Calculated properties

We ran LDA on Pd₂HfP₂ (space group P3̄m1) and found that its computed bandgap is 0.00 eV.
When BaP₃ (space group C2/m) (+3% (100) biaxial strain, out-of-plane dimension fixed) is calculated with r2SCAN50, the computed bandgap is 3.29 eV.
We ran evGW0@r2SCAN on Ga2Sc2AlN5 (space group R3m) (at 6 GPa) and found that its computed bandgap is 1.91 eV.
We ran HSE06 on ZrHf₂Se₄Te₂ (space group P3m1) (at 1 GPa) and found that its computed bandgap is 0.00 eV.
We ran HSE06 on RuO₂ (space group P4₂/mnm) (-1.5% isotropic strain within the (001) plane) and found that its computed bandgap is 0.00 eV. Measurements on unstrained RuO2 (P42/mnm) find a band gap of 0 eV (a metal, no gap).
When GaAgAu₂ (space group P4/mmm) (lattice parameters set to Pd₂AgGa values) is calculated with SCAN+rVV10, the computed bandgap is 0.00 eV.
When HgMgS₂ (space group P4̄m2) (uniaxial [100] strain of -2%) is calculated with HSE06, the computed bandgap is 1.93 eV.
When Zn₇MgS₅Se₃ (space group P3m1) is calculated with HSE06, the computed bandgap is 2.69 eV.
We ran CAM-B3LYP on NbYO₄ (space group P2/c) (at 2.5 GPa) and found that its computed bandgap is 8.21 eV. In experiments on NbYO4 (C2/c) at ambient pressure, the optical gap is 4.3 eV (luminescence excitation spectrum).
We ran PBEsol on GeTiO₄ (space group Pmmm) and found that its computed bandgap is 1.37 eV.
When Cd₄AsP₇ (space group P2) is calculated with r2SCANh, the computed bandgap is 1.46 eV.
We ran AM05 on AlRbSi (space group P6̄m2) and found that its computed bandgap is 0.36 eV.
We ran HSE06 on RbMg4P2As (space group P4/mmm) (+3.6% uniaxial strain along [100], other dimensions held) and found that its computed bandgap is 1.81 eV.
When Ba₄SeTe₃ (space group Cmmm) (-0.8% isotropic strain within the (001) plane) is calculated with LDA (VWN), the computed bandgap is 1.53 eV.
We ran HSE12 on In₂Ag₂SeS₃ (space group C2) (+1.5% isotropic strain within the (001) plane) and found that its computed bandgap is 1.71 eV.
When In₂BNP₂ (space group Cm) (uniaxial [001] strain of -2.25%) is calculated with optPBE-vdW, the computed bandgap is 0.00 eV.
When TiSn3Te3S5 (space group Pm) is calculated with HSE12, the computed bandgap is 0.00 eV.
We ran mTASK on Al₂InScN₄ (space group P4̄m2) (+2.4% isotropic strain within the (001) plane) and found that its computed bandgap is 3.15 eV.
We ran HSE06 on Cu₂RhW (space group P4/mmm) and found that its computed bandgap is 0.00 eV.
When AgTeO (space group P1) (-3% (001) biaxial strain, out-of-plane dimension fixed) is calculated with PBEsol (remark: doubtful: the gap is so narrow that the bands may be crossed or inverted), the computed bandgap is 0.13 eV.
When Cu2CdSnTeS3 (space group Cm) is calculated with r2SCAN+D3(BJ), the computed bandgap is 0.22 eV.
We ran r2SCAN+rVV10 on PtTe (space group R3̄m) (-1.6% isotropic strain within the (0001) plane) and found that its computed bandgap is 0.00 eV. Measurements on unstrained PtTe (R-3m) find a band gap of 0 eV (a metal, no gap).
We ran optB88-vdW on SnSeS4 (space group P2/m) and found that its computed bandgap is 0.85 eV.
We ran PBEsol+DMFT on NbLi₃S₃Te (space group R3m) and found that its computed bandgap is 2.30 eV.